## scandium gallium nitride (Sc6GaN7) (R-3)
PET-OMat-S (machine-learned potential) results
formation energy from the elements: -1.7 eV atom⁻¹

## Ca-La-Ga compound CaLaGa4 (Imm2)
hybrid DFT (HSE06) results
volume per atom: 22 Å^3/atom

## MoW5Co2 (P-4m2)
DFT (r2SCAN) results
calculated energy band gap: 0.0 eV

## vanadium oxide (VO) (P4/nmm), +0.75% shear deformation between [100] and [001]
DFT (r2SCAN) results
electronic DOS in a window of about ±0.2 eV centered on the Fermi energy: 0.628 states/eV per atom
mean Fermi velocity ⟨vF⟩: 4.000 10⁵ m/s
strain energy: -0.235 meV/atom
stress in shear: -0.732 GPa

## NaICl2 (C2/c), +2% biaxial strain in the (001) plane, other dimensions held
WC results
strain energy: 1.405 meV/atom
mean in-plane stress σ∥ (positive = tensile): 0.527 GPa

## Ta5NbCd3Ag (Amm2)
DFT (LDA) results
remark: doubtful: it includes the strain energy of another functional's geometry
formation energy from the elements: 0.2 eV atom⁻¹

## Ti-V-Co-Sn compound TiV2Co6Sn3 (Immm), at 16 gigapascals
DFT (r2SCAN) results
electronic DOS in a window of about ±0.4 eV centered on the Fermi energy: 0.409 states/eV per atom
spin polarisation in the vicinity of the Fermi level: 97.53 %
largest atomic spin magnetic moment: 1.172 μ_B

## NaGaGeO4 (I-4)
DFT (PBEsol) results
Debye characteristic temperature from elastic data: 334.9 K

## tantalum titanium silicide (TaTiSi) (Fmmm)
PET-OMat-S (machine-learned potential) results
remark: without LO-TO splitting
highest optical phonon frequency at Γ: 430 cm⁻¹

## SiO2 (I-4)
DFT (PBEsol) results
calculated energy band gap: 5.8 eV
experiment: SiO2 (amorphous, fused silica): band gap 9.0 eV (298 K)

## thallium tin lead bromide (Tl2SnPbBr6) (R3)
DFT (PBEsol) results
lowest zone-centre optic mode frequency (negative when imaginary): 28.31 cm⁻¹
average ε∞: 5.440
n∞ (orientational average): 2.333

## Mn2FeGa (F-43m), -2% biaxial strain in the (001) plane
revTPSS results
net magnetization: 1.6 μB per atom
experiment: unstrained Mn2FeGa (tetragonal Heusler (D0_22-type), I4/mmm): saturation moment per atom 0.1775 μB (5 K, magnetometry)

## sodium silver titanium selenide (Na2Ag2TiSe4) (C222)
DFT (r2SCAN) results
volume per atom: 26 Å^3/atom

## TaSn3S4Se4 (P3m1)
r2SCAN+D3(BJ) results
formation energy from the elements: -0.4 eV atom⁻¹

## ordered BeZn0.75Cd0.25Se2 (P1)
DFT (PBEsol) results
calculated energy band gap: 2.3 eV

## ordered PbGe0.5Si0.5 (P3m1)
DFT (PBEsol) results
volume per atom: 29 Å^3/atom